DFT results

Within BEEF-vdW, Ca2Hf3ZrIr4 intermetallic (C222) is found to have a cell volume per atom of 22.5 Å^3/atom.
YPdZn intermetallic (P-62m) was studied in DFT-PBEsol, where its cell volume per atom equals 18.9 Å^3/atom.
BaLaAs (Fmmm) was studied in DFT-HSE06, where its cell volume per atom equals 33.7 Å^3/atom.
tungsten vanadium oxide (WVO4) (I41md) was studied in MACE-MPA-0 (machine-learned potential) (remark: doubtful: it relaxed to a cell whose proportions differ from the given one's by over 8%), where its cell volume per atom equals 11.5 Å^3/atom.
Within PET-OMAD-S (machine-learned potential), HfZrPt2Pd4 intermetallic (P4/mmm) is found to have a cell volume per atom of 15.6 Å^3/atom.
Within MACE-MPA-0+D3(BJ) (machine-learned potential), In3GaSb3As (Pm) is found to have a cell volume per atom of 31.7 Å^3/atom.
Within DFT-HSE06, TiHfZr7 intermetallic (P-6m2) is found to have a cell volume per atom of 22.2 Å^3/atom.
CuAcOSe (P4/nmm) was studied in DFT-r2SCAN, where its cell volume per atom equals 19.5 Å^3/atom.
Within MACE-MPA-0 (machine-learned potential), Pt3NiSi4Ge4 (P4/mmm) is found to have a cell volume per atom of 16.9 Å^3/atom.
ZrTiPd2 (P4/mmm) was studied in MS-PBEl, where its cell volume per atom equals 17.0 Å^3/atom.
PbSn2NbTi2Zr3 (Amm2) was studied in DFT-HSE06, where its cell volume per atom equals 21.0 Å^3/atom.
Ag3BiSe4 (P-43m) was studied in DFT-PBEsol, where its cell volume per atom equals 27.3 Å^3/atom.
Within DFT-HSE06, Ag3TeSe3Br (R3m) is found to have a cell volume per atom of 29.2 Å^3/atom.
strontium rhodium nitride (Sr3RhN3) (P63/m) was studied in CHGNet 0.3.0 (machine-learned potential), where its cell volume per atom equals 19.6 Å^3/atom.
Ni3Al5Co4Ta2Ti2 (Cm) was studied in MACE-MPA-0 (machine-learned potential), where its cell volume per atom equals 13.4 Å^3/atom.
AlIn2AsSb2 (F222) was studied in DFT-PBEsol, where its cell volume per atom equals 24.0 Å^3/atom.
β-Co was studied in MEAM (force field), where its cell volume per atom equals 11.1 Å^3/atom. As measured, it has a volume of 11.13 Å³/atom (diffraction).
Within DFT-HSE06, perovskite AlTi3C is found to have a cell volume per atom of 14.3 Å^3/atom.
Within DFT-HSE06, Cd4O2SeS (I-4) is found to have a cell volume per atom of 21.1 Å^3/atom.
barium platinum sulfide (Ba6PtS5) (C2/m) was studied in DFT-HSE06, where its cell volume per atom equals 32.9 Å^3/atom.
Ti2NbAl9 intermetallic (Immm) was studied in DFT-PBEsol, where its cell volume per atom equals 15.6 Å^3/atom.
potassium sodium thallium chloride (KNaTl2Cl8) (I-4) was studied in DFT-PBEsol, where its cell volume per atom equals 28.1 Å^3/atom.
AuTi4C2Sb (P-6m2) was studied in PET-OMat-S (machine-learned potential), where its cell volume per atom equals 14.6 Å^3/atom.
Within PET-OMat-S (machine-learned potential), CrPd3Pt intermetallic (Cm) is found to have a cell volume per atom of 14.9 Å^3/atom.